Calculations on SrCaCu2O4 (No. 123) with vdW-DF-cx yield a volume of 12 Å³/atom.
Calculations on CsNaS (P4/nmm) with r²SCAN+rVV10 yield a volume of 29 Å³/atom. As measured, it has a volume of 30.43 Å³/atom (diffraction).
With r²SCAN+D4, we obtain for rock-salt germanium monoselenide (No. 225) a volume of 22 Å³/atom. Measurements on GeSe (Pnma) find a volume of 22.57 Å³/atom (diffraction).
With DFT-r2SCAN, we obtain for AuAlSe2 (P42/m) a volume of 29 Å³/atom.
With DFT-PBEsol, we obtain for ZrGaAl2 (I4/mmm) a volume of 17 Å³/atom.
With r²SCAN+rVV10, we obtain for K4OI2 (No. 139) a volume of 34 Å³/atom.
With r²SCANh, we obtain for LiNbO3-type ZnTiO3 (R3c) a volume of 10 Å³/atom.
Calculations on NaPtAs (No. 198) with DFT-r2SCAN yield a volume of 22 Å³/atom.
With DFT-r2SCAN, we obtain for CaCeSi4 (No. 191) a volume of 20 Å³/atom.
Calculations on Nb2MoGe (P42/mmc) with DFT-r2SCAN yield a volume of 16 Å³/atom.
With DFT-r2SCAN, we obtain for Li3IrPd (No. 166) a volume of 14 Å³/atom.
Calculations on CsAu2F7 (No. 1) with DFT-r2SCAN yield a volume of 19 Å³/atom.
With DFT-r2SCAN, we obtain for MgTi3N4 (No. 221) a volume of 9 Å³/atom.
Calculations on NbW2B4 (No. 71) with DFT-r2SCAN yield a volume of 10 Å³/atom.
Calculations on dibarium nitride (No. 166) with r²SCAN+D3 yield a volume of 35 Å³/atom. Experiment gives Ba2N (R-3m) a volume of 35.03 Å³/atom (293 K, diffraction).
With DFT-HSE06, we obtain for K2MgTiO4 (P2/m) a volume of 12 Å³/atom.
Calculations on Sr2CdZn3O6 (No. 1) with DFT-r2SCAN yield a volume of 15 Å³/atom.
With r²SCAN+rVV10, we obtain for SrGa6Al2 (No. 123) a volume of 19 Å³/atom.
Calculations on MgMnB4 (No. 65) with DFT-r2SCAN yield a volume of 9 Å³/atom.
With DFT-r2SCAN, we obtain for Li2PtP2 (No. 127) a volume of 15 Å³/atom.
With DFT-r2SCAN, we obtain for Pd9Hg2Pb (No. 107) a volume of 16 Å³/atom.
Calculations on K2Pb2O3 (No. 199) with DFT-r2SCAN yield a volume of 22 Å³/atom. Measurements on K2Pb2O3 (I213) find a volume of 21.31 Å³/atom (diffraction).
With DFT-r2SCAN, we obtain for ZrTiN2 (No. 227) a volume of 11 Å³/atom.
With vdW-DF3-opt2, we obtain for Tl5O2 (No. 164) a volume of 24 Å³/atom.
Calculations on NaAlSiO4 (Pc) with r²SCAN+rVV10 yield a volume of 13 Å³/atom. Experiment gives NaAlSiO4 (P32) a volume of 13.44 Å³/atom (300 K, diffraction).
Calculations on NaAg5As (No. 129) with r²SCAN+rVV10 yield a volume of 19 Å³/atom.
With DFT-r2SCAN, we obtain for LiTbMo2O8 (No. 82) a volume of 12 Å³/atom.
Calculations on La2CF (No. 164) with DFT-PBEsol yield a volume of 21 Å³/atom.
With DFT-r2SCAN, we obtain for Pd5AlP (No. 123) a volume of 15 Å³/atom.
With DFT-r2SCAN, we obtain for CeNd2TiO7 (No. 36) a volume of 14 Å³/atom.
Calculations on PdZrCl6 (C2/m) with r²SCAN+rVV10 yield a volume of 25 Å³/atom.
With r²SCAN+rVV10, we obtain for thallium hexachlorostannate (No. 225) a volume of 27 Å³/atom. In the lab, it shows a volume of 27.53 Å³/atom (diffraction).